DFT results

According to GW (G0W0@r2SCAN), Cd5Se3Te2 (Imm2) has a calculated minimum direct band gap of 1.295 eV. Measurements on CdSe0.6Te0.4 (hexagonal, P63mc) find a band gap of 1.55 eV (film, optical absorption).
According to PET-OMat-S+D3(BJ) (machine-learned potential), Al3B2As5 (Imm2) (on the lattice of Ga3B2As5) (remark: without LO-TO splitting) has a maximum zone-center phonon frequency (no LO-TO splitting) of 612 1/cm.
At the HSE06 level, In5AlP3As3 (P3m1) shows a calculated minimum direct band gap of 1.087 eV and a hole effective mass m_h* harmonically averaged over directions of 0.167 m₀.
According to r2SCAN, VTaCO (P-6m2) has an average volume per atom of 11.7 Å3/atom.
According to PBEsol, CaCu3B2 (P6/mmm) has an electronic density of states near the Fermi level (within about 0.2 eV) of 0.531 states/eV per atom, a Drude plasma energy ħω_p averaged over directions of 6.071 eV, an ab-plane unscreened plasma frequency of 5.732 eV, a c-axis Drude plasma frequency of 6.697 eV, a ⟨ρλ⟩ (orientational average) of 8.072 10⁻¹⁶ Ω m² and a basal-plane resistivity scaling figure of merit (ρ_0λ) of 8.369 10⁻¹⁶ Ω m².
According to PBEsol, BiSbGeO5 (Cm) has a G_H of 39.28 GPa, a Hill-averaged Young's modulus of 97.32 GPa, a maximum zone-centre phonon frequency ω_max of the modelled cell of 839.1 1/cm, a Bi2GeO5–Sb2GeO5 mixing energy (Cmc21 endmembers as reference) of 4.333 meV atom⁻¹, a VRH Poisson's ratio of 0.239 and a longitudinal sound speed in the polycrystalline material of 4.044 km/s.
According to PBEsol, RuSi4P4 (P1) has an average volume per atom of 16.6 Å3/atom.
At the MACE-MPA-0 (machine-learned potential) level, CaPdAl6 (P4/mmm) shows an average volume per atom of 19.5 Å3/atom.
At the r2SCAN level, TaNb2Rh3 (P4/mmm) (remark: without LO-TO splitting) shows a maximum zone-center phonon frequency (no LO-TO splitting) of 217 1/cm.
According to r2SCAN, Hf3PbO8 (P-43m) has a density of 10.62 g/cc, a mean nearest-neighbour distance of 2.109 Å, an a-axis lattice constant of 5.145 Å and a mean bond length between the Pb site and its 4 nearest neighbours of 2.064 Å.
At the DD-r2SCANH level, SiF4 (I-43m) (at 2 GPa) shows a calculated minimum direct band gap of 16.01 eV.
According to HSE06, InGaSb2 (Pmc2_1) has a calculated electronic band gap of 0.41 eV. In the lab, Ga0.5In0.5Sb (alloy, F-43m) shows a band gap of 0.43 eV.
According to PET-OMat-S (machine-learned potential), Ti3Mg2 (R-3m) has a G_H of 20.87 GPa, a Hill-averaged Young's modulus of 56.10 GPa, an elastic stiffness constant C11 of 103.6 GPa, an elastic stiffness constant C12 of 29.29 GPa, an elastic stiffness constant C13 of 41.00 GPa and an elastic stiffness constant C33 of 110.8 GPa.
According to r2SCAN, Hf2TiMnAl3 (P6mm) (-2% uniaxial strain along [11-20]) (remark: doubtful) has a calculated electronic band gap of 0.00 eV.
At the rVV10 level, Mg2STe (I-42d) (at 3 GPa) shows a calculated minimum direct band gap of 2.605 eV.
At the PET-OMat-S (machine-learned potential) level, LiNi2P2 (I4/mmm) (+4.5% biaxial strain in the (001) plane) shows a strain-induced change in total energy of 30.79 meV atom⁻¹ and a mean biaxial stress (tension positive) of 7.972 GPa.